At the PBEsol level, cubic BaTiO3 (Pm-3m) (+3% biaxial strain in the (001) plane) shows a calculated min. direct gap of 1.709 eV. In the lab, unstrained BaTiO3 (Pm-3m) shows a band gap of 3.41 eV (thermal gap from high-temperature equilibrium conductivity (above 600 C), conductivity minimum vs PO2).
According to PBE0@PBE, rhombohedral CsBrF6 (R-3) (-1.5% uniaxial strain along [0001]) has a calculated min. direct gap of 6.138 eV.
At the PBE0 level, cubic ordered Ga0.25In0.75N (P-43m) shows a calculated min. direct gap of 1.687 eV.
According to HSE06@PBE, monoclinic InGaAl2O6 (Cm) (+3% biaxial strain in the (010) plane) has a calculated min. direct gap of 4.326 eV.
According to HSE06@PBE, chalcopyrite AgInS2 (I-42d) has a calculated min. direct gap of 1.363 eV. When it is measured, the band gap is 1.9 eV (chalcopyrite, 298 K, low-temperature form).
According to rSCAN, a sheet of Bi2InSbTe6 has a calculated min. direct gap of 1.014 eV.
At the rev-vdW-DF2 level, trigonal ordered WS0.5Se1.5 (P-3m1) (at 1.5 GPa) shows a calculated min. direct gap of 1.045 eV.
At the PBE+rVV10L level, Rb3Na2Br5 (I4/mmm) (+3% biaxial strain in the (001) plane) shows a calculated min. direct gap of 3.596 eV.
At the WC level, hexagonal ZnTe (P63mc) shows a calculated min. direct gap of 1.230 eV. Experiment gives ZnTe (zinc blende, F-43m) a band gap of 2.25 eV.
According to B3LYP, open-framework Si (Si24) has a calculated min. direct gap of 1.790 eV. Measurements on it find a smallest direct gap of 1.51 eV (single crystal, optical absorption).
At the PBEsol level, tetragonal Ba2ZrSnO6 (P4/mmm) shows a calculated min. direct gap of 3.604 eV. When BaZr0.5Sn0.5O3 (alloy, Pm-3m) is measured, the band gap is 4.2 eV (UV-vis diffuse reflectance at room temperature).
According to PBE, CdTe has a calculated min. direct gap of 0.616 eV. In experiments on it, the band gap is 1.5 eV (zinc blende).
According to PBEsol, tetragonal Pb2InSbO6 (P4/mmm) has a calculated min. direct gap of 1.370 eV.
At the PBE level, cubic Na3TaSe4 (I-43m) shows a calculated min. direct gap of 1.645 eV.
According to HSE06@PBE, a sheet of MoW3Se6Te2 (-1% uniaxial strain in its plane, at right angles to a shortest lattice vector) has a calculated min. direct gap of 1.843 eV.
According to GW (G0W0@PBE), α-NaAsF6 has a calculated min. direct gap of 9.444 eV.
According to HSE06@PBE, tetragonal Pb2ZnO3 (P4mm) has a calculated min. direct gap of 2.546 eV.
According to HSE06@PBE, monoclinic ordered InSe0.5S0.5 (Pm) (-1% uniaxial strain along [100]) has a calculated min. direct gap of 1.243 eV.
At the WC level, Ga5InP6 (P3m1) (on the lattice of Ga5InAs6) shows a calculated min. direct gap of 0.404 eV.
According to HSE06@PBE, GeSi5N8 (I-4) (+3% biaxial strain in the (110) plane, other dimensions held) has a calculated min. direct gap of 4.473 eV.
At the HSE06@PBE level, InGa7Se8 (P3m1) shows a calculated min. direct gap of 1.335 eV.
According to RPBE, 4H-ZnSe (P63mc) has a calculated min. direct gap of 1.532 eV. Experimentally, ZnSe (F-43m) has a band gap of 2.58 eV (298 K).
According to HSE06, rhombohedral Sb2S3 (R-3m) (+1.5% biaxial strain in the (0001) plane) has a calculated min. direct gap of 0.512 eV. In experiments on unstrained Sb2S3 (Pnma), the smallest direct gap is 1.72 eV (single crystal, optical absorption).
According to HSE06, a sheet of ordered W0.5Mo0.5S2 (-1% biaxial strain in its plane) has a calculated min. direct gap of 2.360 eV.
At the HSE06@PBE level, trigonal CdZn2S2Se (P3m1) (-1.2% biaxial strain in the (0001) plane) shows a calculated min. direct gap of 1.575 eV.
At the rVV10 level, trigonal LaScAl2O6 (P-3m1) shows a calculated min. direct gap of 3.768 eV.
At the PBE level, monoclinic Sr4AlTaO8 (C2/m) shows a calculated min. direct gap of 3.228 eV.
According to B3LYP, hexagonal Sc2GaAlO6 (P-6m2) (-2.25% uniaxial strain along [1-100]) has a calculated min. direct gap of 5.518 eV.
At the PBE level, tetragonal ordered Hf0.5Zr0.5O2 (P-4m2) (at 20 GPa) shows a calculated min. direct gap of 4.421 eV.
According to HSE06@PBE, a sheet of SnSSe (+2% biaxial strain in its plane) has a calculated min. direct gap of 1.768 eV.
At the GLLB-SC level, trigonal Cd5HgS6 (P3m1) shows a calculated min. direct gap of 1.650 eV.
According to mBJ, monoclinic SnHfSiO6 (P2) has a calculated min. direct gap of 6.232 eV.